First-principles data

formula  space group  case  method  remark  result  expt.
V4ZrS10  P-3m1  -1% biaxial strain in the (0001) plane  r2SCAN+rVV10  -  theoretical VBM–CBM gap 0.00 eV  -
tetragonal Sr4Au3Sb  I4/mmm  under biaxial strain of -1% in the (001) plane  r2SCAN  -  theoretical VBM–CBM gap 0.00 eV  -
orthorhombic Zn2PN3  Cmc21  under biaxial strain of +1% in the (001) plane  r2SCAN  -  volume 10.6 Å³ per atom  -
orthorhombic ReRu3Co2  Amm2  -  SevenNet-l3i5 (machine-learned potential)  -  volume 13.3 Å³ per atom  -
tetragonal XeBr2  I4/mmm  -  r2SCANh  -  theoretical min. direct gap 3.280 eV  -
tetragonal PbO  -  uniaxial strain ∥ [110]: +2%  r2SCAN+rVV10  -  E_strain 3.016 meV atom⁻¹; longitudinal stress in uniaxial tension (+) or compression (−) 2.425 GPa  -
Zr2VTe4  P-1  -  PBEsol+DMFT  -  largest screened d-shell local moment in the paramagnetic phase 2.623 Bohr magnetons; maximum equal-time d-shell moment 2.929 Bohr magnetons  -
triclinic C18H12N2O2  P-1  -  HSE06+D3(BJ)  -  volume 9.6 Å³ per atom  volume 9.83 Å³/atom (diffraction)
orthorhombic SnBe3S3Se  Pmm2  -  mBEEF  -  reciprocal of the direction-averaged inverse hole effective mass 0.531 m0  -
Bi4Sc4Se8TeS3  Pm  -  LDA  -  theoretical VBM–CBM gap 0.87 eV  -
Cd8Mg2SeSTe8  P1  at 1.5 GPa  r2SCAN  -  largest Se–ligand distance in the first coordination shell 2.688 Å; ΔV/V -3.245 %  -
WTa2S2Se2Te2  P3m1  -  r2SCAN+rVV10  -  volume 22.8 Å³ per atom  -
cubic CoNi7  Fm-3m  under biaxial strain of -1% in the (001) plane  PBEsol  -  total magnetic moment per atom 0.74 μB per atom  -
tetragonal HfTa4C4P  I4/mmm  -  LDA  -  theoretical VBM–CBM gap 0.00 eV  -
tetragonal Ti2Fe3Al  P4/mmm  -  PET-OMat-S (machine-learned potential)  -  formation energy from the elements -0.42 eV per atom  -
2H-NbS2  P63/mmc  initialized in the trigonal prismatic 2H configuration  HSE06+D3(BJ)  -  volume 18.3 Å³ per atom  -
Ti2RuNiBi2  I-42d  -0.8% biaxial strain in the (001) plane  HSE06  -  electron effective mass m* 0.74 m0  -
Nb2SnC MAX phase  P63/mmc  -  PBEsol  -  density 8.461 g/cc; nearest-neighbor distance averaged over all atoms 2.379 Å; lattice constant a 3.231 Å; cell length c 13.75 Å; mean bond length between the Sn site and its 12 nearest neighbours 3.096 Å  density 8.4 g/cm³, a = 3.239, c = 13.87 Å (211 MAX phase, hexagonal, powder, 300 K, synchrotron XRD)
trigonal HfW2O8  P-3m1  under biaxial strain of +2% in the (0001) plane  HSE06+D3(BJ)  -  theoretical VBM–CBM gap 5.08 eV  -
trigonal Pt2AgCu2In  P3m1  -  PBEsol  -  volume 15.1 Å³ per atom  -
tetragonal Pt6ZnSb  P4/mmm  -  PBEsol  -  DOS near E_F (about ±0.2 eV) 0.528 states/eV per atom  -
rhombohedral BaHfP2  R-3m  -  PBEsol  -  C13 57.02 GPa; C33 155.6 GPa; C44 64.09 GPa; Poisson's ratio ν_H in the Hill approximation 0.255; isotropic aggregate V_P 4.564 km/s; transverse acoustic velocity v_T in polycrystalline form 2.619 km/s  -
orthorhombic Ba2Lu2S5  Ima2  -  HSE06  -  theoretical min. direct gap 3.024 eV  -
orthorhombic LuTaO4  Cmc21  +3% axial strain along [001] at fixed cross-section  LAK  -  reciprocal of the direction-averaged inverse hole effective mass 2.130 m0  -
monoclinic As2TeSeBr2  Pm  ordering with Pm symmetry, 62% of pairs unlike  r2SCAN+D3(BJ)  doubtful: it includes the strain energy of another functional's geometry  E − E(Pm order, 46% unlike pairs) 128.9 meV atom⁻¹  -
rhombohedral RbClF6  R-3m  -  PBEsol  doubtful  reciprocal of the direction-averaged inverse hole effective mass 5.183 m0  -
rhombohedral Sr2Cu2Al  R-3m  under biaxial strain of -2.4% in the (0001) plane  r2SCAN  -  volume 27.9 Å³ per atom  -
tetragonal UCr4C4  I4/m  -  SevenNet-l3i5 (machine-learned potential)  -  bulk modulus 177 GPa  -
monoclinic ordered Ta0.5Nb0.5C  P2/m  ordered, space group P2/m  r2SCAN  -  volume 11.2 Å³ per atom  -
rhombohedral CaBi2HfO6  R3  pressurized to 8 GPa  RS-DDH  -  photon energy at which the absorption coefficient reaches 10 μm⁻¹ 4.608 eV; 589 nm reflectivity 15.26 %; n(589 nm) 2.282; imaginary refractive index (589 nm) 0.000; n(193 nm) 2.985; imaginary refractive index (193 nm) 1.047  -
Ba2Ca2ZnCu  Pm  on the lattice of Ba2Ca2ZnCd  r2SCAN  -  DOS near E_F (about ±0.2 eV) 1.049 states/eV per atom  -
WAl8  I4/mmm  +2% biaxial strain in the (001) plane  PET-OMat-S (machine-learned potential)  -  volume 16.4 Å³ per atom  -